Calculated properties

Formula; Symmetry; System; Functional; Remark; Result; observed
InN4V3; Pm-3m; -; PBE; "not the ground state; without LO-TO splitting"; highest-frequency Γ mode without LO–TO splitting 643 cm-1; -
α-Cl2Mg; -; -; PBE+D3(BJ); -; "c33 23.86 GPa; c44 5.32 GPa; VRH Poisson's ratio 0.259"; -
scheelite-type MoO4Sr; I41/a; +1.5% [001]/[110] shear strain; PBE; -; calculated lowest direct bandgap 3.716 eV; -
Al3As4B; Amm2; +1.5% (100) biaxial strain; PBEsol; -; "a-axis length 3.814 angstrom; cell parameter along the b axis 7.864 angstrom; lattice constant c 11.18 angstrom; crystal density 3.878 g/cm^3; mean NN distance 2.294 angstrom; shortest B–X distance (X in the first shell) 2.170 angstrom"; -
AlGaO6W; P-421m; -0.5% (001) biaxial strain; PBE; -; cell volume per atom 10.3 Å³/atom; -
LiMgSn; F-43m; -; PET-OMAD-S (machine-learned potential); -; frequency of the lowest Γ-point optical mode (negative values denote imaginary frequencies) 156.3 cm-1; -
BiBr; C2/m; -; r²SCAN+D3(BJ); -; calculated lowest direct bandgap 0.971 eV; -
Ti4SiN3; P63/mmc; -; PET-OMat-S (machine-learned potential); -; "c44 155.3 GPa; VRH Poisson's ratio 0.258; polycrystalline P-wave velocity 8.896 km s⁻¹; transverse elastic wave velocity in the polycrystal 5.084 km s⁻¹; Debye temperature from elastic constants 756.2 K"; -
AgBiIn; Imm2; -; r²SCAN+rVV10; -; "electronic density of states near the Fermi level (within about 0.2 eV) 0.414 states/eV per atom; average Fermi velocity 9.883 10⁵ m/s"; -
GeO4Sn3; Cm; +2% [001] uniaxial strain; HSE06@PBE; -; calculated lowest direct bandgap 2.361 eV; -
Ti4CoNi; F-43m; -; PBE; -; largest on-site spin moment 0.000 μ_B; -
Pt2Mo-type VNi2; Immm; -1.5% biaxial strain in the (100) plane, other dimensions held; PBEsol; -; calculated energy band gap 0.00 eV; -
cubic O2Zr; -; -; GW (G0W0@PBE); -; calculated energy band gap 4.66 eV; band gap 5.8 eV (cubic fluorite, indirect)
3R-AgInO2; -; +1% (0001) biaxial strain; PET-MAD-S 1.6 (machine-learned potential); -; cell volume per atom 15.0 Å³/atom; unstrained AgInO2 (R-3m): volume 14.63 Å³/atom (diffraction)
33R-CSi; -; -; PET-MAD-S 1.6 (machine-learned potential); -; ΔHf -0.34 eV atom⁻¹; CSi (phase not stated): formation enthalpy -65.3 kJ/mol (298 K)
O6SnSr2Ti; I4/m; under uniaxial strain of +1.6% in the [100] direction, other dimensions fixed; PBEsol; -; "total energy per atom referenced to zero strain 2.689 meV/atom; applied uniaxial stress (σ > 0 for tension) 4.270 GPa"; -
MoO12W3; I4mm; -; PBEsol; -; "a-axis length 7.524 angstrom; lattice constant c 7.877 angstrom; crystal density 6.252 g/cm^3; mean NN distance 1.826 angstrom; shortest O–X distance (X in the first shell) 1.734 angstrom; largest O–ligand distance in the first coordination shell 1.904 angstrom"; -
GaO3Sc; C2/m; under uniaxial strain of -3% in the [100] direction, other dimensions fixed; PBE; -; directional harmonic mean hole mass ⟨1/mh*⟩⁻¹ 1.258 mₑ; -
MgO2Zn; R-3m; -1% [0001] uniaxial strain; PBEsol; without LO-TO splitting; highest-frequency Γ mode without LO–TO splitting 616 cm-1; -
GeTiO3; P4mm; -; MACE-MPA-0 (machine-learned potential); -; cell volume per atom 13.5 Å³/atom; -
CSi3; R-3m; -; GFN1-xTB (tight binding); -; cell volume per atom 17.2 Å³/atom; -
RuCrCoSi; F-43m; -; MACE-MPA-0 (machine-learned potential); -; "VRH shear modulus G 60.19 GPa; Young's modulus (Voigt–Reuss–Hill average) 165.4 GPa; c11 255.0 GPa; c12 200.6 GPa; c44 101.6 GPa; VRH Poisson's ratio 0.374"; -
Tl2SnCl6; Fm-3m; -1.2% biaxial strain in the (001) plane; MACE-MPA-0 (machine-learned potential); -; "total energy per atom referenced to zero strain 0.411 meV/atom; mean in-plane stress σ∥ (positive = tensile) -0.196 GPa"; -
SiTh; P63/mmc; under uniaxial strain of +3% in the [0001] direction, other dimensions fixed; LDA; -; calculated energy band gap 0.00 eV; -